First-principles data

Crystal & Symmetry & System & Method & Result & experiment \\
\hline
orthorhombic CuCrO$_4$ & Cmcm, orthorhombic & - & HSE06, on the structure from r2SCAN+U, of the electrons alone, at long wavelengths & birefringence magnitude 0.255; refractive index 2.090 & - \\
orthorhombic PtS$_2$ & Cmmm, orthorhombic & - & r2SCAN+rVV10 & enthalpy of formation 0.1 eV per atom & PtS2 (P-3m1): formation enthalpy = -108.8 kJ/mol, or -0.3759 eV/atom \\
hexagonal Ti$_4$InC$_3$ & P6$_3$/mmc, hexagonal & spin-orbit: if heavy & phonons alone in r2SCAN, at 300 K & resistivity due to electron-phonon scattering at 300 K 18.97 μΩ-cm; electron MFP at 300 K (r²SCAN, incl. SOC correction if any) 12.5 nm & - \\
hexagonal NaAlO$_2$ & P6$_3$/mmc, hexagonal & - & r2SCAN & elastic shear modulus 99 GPa; elastic modulus 244 GPa & - \\
Sc4Se3S & P-3m1 & spin-orbit: if heavy & phonons alone in r2SCAN, at 300 K & ρ$_{ph}$(300 K) from r2SCAN with any SOC correction 48.50 μΩ-cm; electron MFP at 300 K (r²SCAN, incl. SOC correction if any) 6.7 nm & - \\
3R-WS2 & R3m & temperature: 300 & HSE06+D3 & lattice thermal conductivity along the most conductive direction at 300 K from the Boltzmann transport equation with HSE06 216.04 W/(m K); HSE06-BTE average κ$_{lat}$ at 300 K with no isotope scattering 200.86 W/(m K); 4-phonon scattering normalised by total scattering for heat-transporting modes at 300 K (phonon Boltzmann equation, HSE06 hybrid DFT) 4.1 %; phonon mean free path at which the normalized cumulative κ$_L$ reaches 0.5 (BTE with HSE06, T = 300 K) 331.8 nm; lattice thermal conductivity κ$_a$ at 300 K (Boltzmann transport, HSE06 hybrid functional) 216.04 W/(m K); BTE-calculated LTC along the b axis at 300 K using HSE06 216.04 W/(m K) & WS2 (P63/mmc): thermal conductivity = 124 W/(m K) (in the basal plane, 295 K) \\
tetragonal CuSiBO$_4$ & I-4, tetragonal & temperature: 300 & Boltzmann equation in r2SCAN+U & directionally averaged κ$_L$ at 300 K (BTE, r2SCAN+U) 8.33 W/(m K); smallest eigenvalue of the κ$_{lat}$ tensor (r2SCAN+U, T = 300 K) 8.20 W/(m K); κ$_L$,max/κ$_L$,min at 300 K from the r²SCAN+U phonon BTE 1.02; mean relative phonon linewidth at 300 K (BTE, r2SCAN+U) 1.98 %; off-diagonal share of the phonon thermal conductivity at 300 K in an r2SCAN+U BTE calculation 3.29 % & - \\
Hf4TaMo7 & R-3m & - & PBEsol & logarithmic average phonon frequency ω$_{log}$ with spin-orbit coupling 17.7 meV; product λ⟨ω²⟩ of EPC constant and mean square phonon frequency (SOC included) 111 meV² & - \\
NaAg3NiPdO6 & R3c & temperature: 600, bands: hse06, carriers: electrons, doping: 19 & strained cells' stresses (r2SCAN) & longitudinal elastic modulus (AMSET input) 182 GPa & - \\
monoclinic Cs$_3$AlSb$_2$ & P2$_1$/c, monoclinic & - & r2SCAN+rVV10 & elastic shear modulus 7 GPa; elastic modulus 17 GPa & - \\
Na2S5 & Pnma & - & r2SCAN & r2SCAN high-frequency relative permittivity 4.15 & - \\
sulvanite-type Cu$_3$TaTe$_4$ & - & (100) surface & r2SCAN & valence band maximum below the vacuum level 4.5 eV & - \\